Computed values

Formula & Symmetry & Functional & Computed bandgap energy [eV] & measured \\
\hline
KBe2(BO3)F2 & R-3c & HSE06 & 8.13 & KBe2(BO3)F2 (R32): optical gap = 8.45 eV (UV absorption edge) \\
Be2Ge2AsP3 & C2 & r2SCAN & 1.03 & - \\
NaGaP & C2/m & HSE06 & 1.03 & - \\
CaMgO2 & P-4m2 & HSE06 & 4.35 & - \\
β-MnS & F-43m & HSE06 & 3.32 & - \\
MgO & Pm-3m & HSE06 & 4.19 & MgO (rock-salt, Fm-3m): band gap = 7.8 eV (approximate) \\
TlLaS2 & R-3m & G0W0 with spin-orbit coupling & 2.93 & - \\
Pd4In3 & R-3 & r2SCAN & 0.00 & - \\
orthorhombic SnSe & Pnma & evGW0 & 1.34 & band gap = 0.96 eV (orthorhombic alpha-SnSe, single crystal, 300 K) \\
MgZnSi2P4 & I-4 & DD-r2SCANH with spin-orbit coupling & 2.14 & - \\
MgSiO3 & P-1 & HSE06 & 6.22 & MgSiO3 (enstatite, Pbca): band gap = 8.8 eV (300 K, normal-incidence specular reflectance) \\
CsLaZnTe3 & Cmcm & evGW0 & 2.93 & band gap = 2.12 eV (orthorhombic, approximate) \\
AgZn2InS4 & Pmn21 & HSE06 & 2.26 & Ag0.5In0.5ZnS2 (alloy): optical gap = 1.95 eV (solid solution of ZnS and AgInS2) \\
ZnInAlO4 & Cmcm & HSE06 & 3.35 & - \\
CaV2O6 & Pbcn & HSE06 & 3.83 & - \\
Ag2BeSnTe4 & I-42m & HSE06 & 0.37 & - \\
Ba4Mg & I4/mmm & PBEsol & 0.00 & - \\
BaMn2As2 & P-3m1 & HSE06 & 0.82 & BaMn2As2 (I4/mmm): band gap = 0.86 eV (single crystal, infrared transmission) \\
Rh2(SO4)3 & R-3 & HSE06 & 3.64 & - \\
LiBeAs & P4/nmm & HSE06 & 1.56 & - \\
ScInTe3 & R3m & DD-RSH-CAM with spin-orbit coupling & 1.07 & - \\
Ca6ZrO8 & Fm-3m & an optimally tuned hybrid with spin-orbit coupling & 6.94 & - \\
CdAlSbTe & R3m & DD-RSH-CAM with spin-orbit coupling & 1.62 & - \\
NaGaTe2 & I4/mcm & TASK & 1.10 & - \\